We ran optB88-vdW on Cu4CdHgBr8 (space group Amm2) and found that its calculated lowest direct band-gap energy E_dir is 0.394 eV. When trigonal CdHgTe6Zn4 (space group No. 156) is calculated with DFT-HSE06, the calculated lowest direct band-gap energy E_dir is 1.213 eV and the harmonic mean of the directional hole effective masses is 0.297 m_e. When monoclinic ordered GaTe0.625Se0.375 (space group No. 6) (ordered, space group Pm, 53% unlike pairs) is calculated with HSE06+D3, the calculated lowest direct band-gap energy E_dir is 1.240 eV and the relative energy vs. the Pm ordering with 36% heteroatomic pairs is -6.771 meV per atom. When tetragonal AgBa2F2LiTe2 (space group No. 115) (+6.75% shear deformation between [001] and [100]) is calculated with evGW@r2SCAN, the calculated lowest direct band-gap energy E_dir is 3.666 eV and the optical transition energy (median) is 6.627 eV. We ran AM05 on cubic Na2Se (space group No. 224) and found that its calculated lowest direct band-gap energy E_dir is 1.609 eV. When Ba2BiTaO6 (space group C2/m) (-4.5% uniaxial strain along [010]) is calculated with PBE0, the calculated lowest direct band-gap energy E_dir is 3.983 eV. Experiment gives Ba2BiTaO6 (R-3) a band gap of 3.2 eV (film, 40 nm, optical absorption). We ran DFT (LDA) on hexagonal CsS2Sc (space group No. 194) and found that its calculated lowest direct band-gap energy E_dir is 2.334 eV. We ran DFT-HSE06 on orthorhombic BiFNbO7Ta (space group No. 38) and found that its calculated lowest direct band-gap energy E_dir is 1.449 eV. When monoclinic Cd2Cl12Ir2KRb (space group No. 5) is calculated with DFT-r2SCAN, the calculated lowest direct band-gap energy E_dir is 2.583 eV. When SiSe2 (space group P21/c) is calculated with GW (G0W0@r2SCAN), the calculated lowest direct band-gap energy E_dir is 3.840 eV. We ran DFT-HSE06 on tetragonal AgC2Rb (space group No. 131) and found that its calculated lowest direct band-gap energy E_dir is 3.547 eV. We ran PBEsol0 on SnSiO4 (space group P312) (+3% biaxial strain in the (0001) plane) and found that its calculated lowest direct band-gap energy E_dir is 4.514 eV. When half-Heusler AsCoTi is calculated with SCAN, the calculated lowest direct band-gap energy E_dir is 2.325 eV. We ran DFT-PBEsol on a sheet of InSiTe3 (-3% biaxial strain in its plane) and found that its calculated lowest direct band-gap energy E_dir is 0.774 eV. When beta-CCuNS (space group No. 160) (+1.6% strain along [11-20], no Poisson relaxation) is calculated with DFT-HSE06, the calculated lowest direct band-gap energy E_dir is 3.644 eV, the harmonic mean of the directional hole effective masses is 0.699 m_e, the energy difference ΔE with respect to the unstrained lattice is 0.680 meV per atom and the uniaxial tensile stress (negative in compression) is 0.460 GPa. As measured, CCuNS (rhombohedral beta-CCuNS, R3m) has a smallest direct gap of 3.84 eV (film, UV-vis absorption). When fergusonite NbO4Y (space group No. 15) (under biaxial strain of -0.75% in the (010) plane) is calculated with DFT (LDA), the calculated lowest direct band-gap energy E_dir is 3.732 eV. Measurements on unstrained NbO4Y (monoclinic fergusonite, C2/c) find a band gap of 4.55 eV (powder, UV-vis diffuse reflectance).